formula & symmetry & method & remark & volume [Å³/atom] & experiment \\
\hline
Sc$_{2}$CuAg$_{3}$ & P4mm & DFT (PBEsol) & - & 17 & - \\
KNaCdSnS$_{4}$ & I-4 & PET-OMat-S+D3(BJ) (machine-learned potential) & - & 26 & - \\
Sc$_{6}$AlGaO$_{2}$ & Fmmm & SevenNet-l3i5 (machine-learned potential) & - & 17 & - \\
YAuAgGa & Imm2 & SOGGA & - & 19 & - \\
Zn2Si2PSb2As & C2 & PET-MAD-S 1.6+D3(BJ) (machine-learned potential) & - & 23 & - \\
Ta$_{6}$FeAl$_{2}$ & P-62m & r2SCAN meta-GGA & - & 17 & - \\
Te$_{3}$SeO$_{8}$ & Pm & MACE-MPA-0+D3(BJ) (machine-learned potential) & doubtful: it relaxed to a cell whose proportions differ from the given one's by over 8% & 15 & Te3SeO8 (P-1): volume 14.64 Å³/atom (diffraction) \\
Bi6Se2S4Te3 & Cm & HSE06+D3 & - & 30 & - \\
ScZn$_{2}$ & P6$_{3}$/mmc & vdW-DF2 & - & 17 & - \\
TaN & I4$_{1}$md & MACE-MPA-0 (machine-learned potential) & - & 11 & TaN (P6/mmm): volume 11.31 Å³/atom (diffraction) \\
MnWB4 & P21/m & SevenNet-l3i5 (machine-learned potential) & - & 9 & - \\
trirutile Ta$_{2}$VO$_{6}$ & - & r2SCAN meta-GGA & not the ground state & 12 & volume 11.05 Å³/atom (diffraction) \\
MgSc$_{3}$Ru$_{2}$ & P4/mmm & PET-MAD-S 1.6 (machine-learned potential) & - & 19 & - \\
PbSnO$_{3}$ & I4/mcm & MACE-MPA-0 (machine-learned potential) & - & 14 & PbSnO3 (Fd-3m): volume 15.39 Å³/atom (diffraction) \\
AgCu$_{5}$ & Cmmm & r²SCAN+SOC & - & 12 & - \\
Ba$_{3}$AsPS$_{8}$ & P3m1 & DFT-LDA & - & 24 & - \\
SrNiSi$_{2}$ & R-3m & r2SCAN meta-GGA & - & 19 & - \\
Ti3Mo5 & Im-3m & PET-OMAD-S (machine-learned potential) & - & 15 & - \\
Ta$_{2}$Nb$_{2}$Mn & I4/mmm & r2SCAN meta-GGA & - & 16 & - \\
Ga$_{4}$AlN$_{2}$AsP$_{2}$ & Pm & r2SCAN meta-GGA & - & 17 & - \\
Cu2InAlS4 & Fmm2 & SevenNet-0 (machine-learned potential) & - & 20 & - \\
Cs$_{2}$RbFeF$_{6}$ & Fm-3m & CHGNet 0.3.0 (machine-learned potential) & - & 21 & - \\
Sc$_{2}$InF$_{7}$ & Cmmm & SevenNet-0 (machine-learned potential) & - & 15 & - \\
Si4C3Sn & Cm & DFT (PBEsol) & - & 14 & - \\
In$_{2}$SeS & Pmn2$_{1}$ & r²SCAN+D4 & doubtful: it relaxed to a cell whose proportions differ from the given one's by over 8% & 25 & - \\
Pd$_{2}$NiGe$_{4}$ & R-3m & PET-OMat-S (machine-learned potential) & - & 17 & - \\
Pd$_{6}$AuZn$_{2}$ & Fmmm & r2SCAN meta-GGA & - & 15 & - \\
BaF6Sn & R-3m & DFT (PBEsol) & - & 15 & - \\
RbSrSb & P4/nmm & PET-OMat-S+D3(BJ) (machine-learned potential) & - & 44 & - \\
Hg$_{2}$ZnTe$_{3}$ & Cc & Stillinger-Weber (force field) & - & 32 & - \\
BaCaS$_{2}$ & P6$_{3}$/mmc & HSE06 hybrid DFT & - & 27 & - \\
FeCo5Pd2 & P3m1 & MACE-MPA-0 (machine-learned potential) & - & 12 & - \\